formula; symmetry; method; remark; result; experimental value
Heusler GaNi2Ti; -; BLYP; -; lattice parameter a 5.978 Å; a = 5.88 Å (diffraction)
rock-salt CaSe; -; rev-vdW-DF2; -; lattice parameter a 5.903 Å; a = 5.924 Å
rock-salt CZr; -; BEEF-vdW; -; lattice parameter a 4.712 Å; a = 4.698 Å (B1 (NaCl), MC_x)
orthorhombic CaO6Ta2; -; r²SCANh; -; "lattice parameter a 11.071 Å; lattice parameter b 7.491 Å; c-axis lattice parameter 5.356 Å"; a = 11.068, b = 7.505, c = 5.378 Å (diffraction, on the paper's own axes)
K2Te; Fm-3m; vdW-DF3-opt2; -; lattice parameter a 8.095 Å; a = 8.152 Å (antifluorite)
rock-salt AsDy; -; vdW-DF3-opt2; -; lattice parameter a 5.766 Å; a = 5.78 Å (diffraction)
AuITe; P2_1/c; r²SCAN; -; "lattice parameter a 7.671 Å; lattice parameter b 7.814 Å; c-axis lattice parameter 7.304 Å; beta 105.84 °"; a = 7.313, b = 7.624, c = 7.255 Å (crystal structure determination, on the paper's own axes)
KEuPSe4; P21/m; BEEF-vdW; -; "lattice parameter a 7.043 Å; lattice parameter b 7.084 Å; c-axis lattice parameter 9.220 Å; beta 107.11 °"; a = 6.847, b = 6.952, c = 9.044 Å (crystal structure refinement, on the paper's own axes)
rock-salt FRb; -; LAK; -; lattice parameter a 5.597 Å; a = 5.64 Å (298 K)
columbite MgNb2O6; -; BLYP; -; "lattice parameter a 14.415 Å; lattice parameter b 5.853 Å; c-axis lattice parameter 5.117 Å"; a = 14.188, b = 5.7, c = 5.033 Å (diffraction, on the paper's own axes)
BaOSZn; Cmcm; optB86b-vdW; -; "lattice parameter a 3.941 Å; lattice parameter b 12.853 Å; c-axis lattice parameter 6.091 Å"; a = 3.962, b = 12.854, c = 6.117 Å (240 K, diffraction, on the paper's own axes)
AuI; P4_2/ncm; revPBE; it relaxed far from the starting structure; "lattice parameter a 5.615 Å; c-axis lattice parameter 16.131 Å"; a = 4.355, c = 13.709 Å (295 K, synchrotron powder XRD)
Bi4Ge3O12; I-43d; MS2; -; lattice parameter a 10.510 Å; a = 10.52 Å
O21Se6Sr4V2; Fdd2; r²SCAN+rVV10; -; "lattice parameter a 12.113 Å; lattice parameter b 24.889 Å; c-axis lattice parameter 12.683 Å"; a = 12.158, b = 25.161, c = 12.859 Å (296 K, diffraction, on the paper's own axes)
K2O3Si; P2_1/c; rev-vdW-DF2; -; "lattice parameter a 6.271 Å; lattice parameter b 12.773 Å; c-axis lattice parameter 15.749 Å; beta 107.39 °"; -
BiGeRbS4; P2_1/c; r²SCAN; -; "lattice parameter a 6.667 Å; lattice parameter b 6.919 Å; c-axis lattice parameter 18.107 Å; beta 108.02 °"; -
GdNi; Cmcm; r²SCAN+rVV10; -; "lattice parameter a 3.748 Å; lattice parameter b 10.285 Å; c-axis lattice parameter 4.152 Å"; a = 3.764, b = 10.329, c = 4.242 Å (diffraction, on the paper's own axes)
orthorhombic Ag8GeS6; -; PBE0; -; "lattice parameter a 15.251 Å; lattice parameter b 7.571 Å; c-axis lattice parameter 10.695 Å"; a = 15.149, b = 7.476, c = 10.589 Å (diffraction, on the paper's own axes)
LuNiSi3; Cmmm; r²SCAN+rVV10; -; "lattice parameter a 3.869 Å; lattice parameter b 20.718 Å; c-axis lattice parameter 3.870 Å"; -
α-Al2O3; -; SCAN; -; "lattice parameter a 4.749 Å; c-axis lattice parameter 12.963 Å"; a = 4.76, c = 12.99 Å (sapphire)
haydeeite (Cl2Cu3H6MgO6); -; r²SCAN0; -; "lattice parameter a 6.222 Å; c-axis lattice parameter 5.768 Å"; a = 6.273, c = 5.747 Å (293 K, diffraction)
sellaite (F2Mg); -; BEEF-vdW; -; "lattice parameter a 4.736 Å; c-axis lattice parameter 3.114 Å"; a = 4.623, c = 3.052 Å (tetragonal, 298 K)
EuIrGe3; I4mm; r²SCAN+D3; -; "lattice parameter a 4.400 Å; c-axis lattice parameter 10.008 Å"; a = 4.43, c = 10.041 Å (tetragonal BaNiSn3-type, powder XRD)
S3Ti; P2_1/m; r²SCAN; -; "lattice parameter a 5.040 Å; lattice parameter b 3.419 Å; c-axis lattice parameter 9.060 Å; beta 97.61 °"; a = 4.973, b = 3.405, c = 8.815 Å (powder XRD at room temperature, on the paper's own axes)